- CaMg2Bi2 (0001) surface (No. 164): r2SCAN surface formation energy 0.54 J/m^2
- chromium(III) vanadate-III: r2SCAN+U (remark: without LO-TO splitting) maximum zone-center phonon frequency (no LO-TO splitting) 943 1/cm; vs expt.: highest zone-centre phonon 930 cm⁻¹ (powder, Raman spectroscopy)